Simulation summary

orthorhombic CoNiSi2 (space group Pmn2_1, #31), (100) surface, 4.8 Å film by DFT-PBE => surface energy 2.0 J/m2
cubic gallium(III) phosphide by DFT-PBE => volume 21 Å³/atom; vs expt.: volume = 20.24 Å³/atom (diffraction)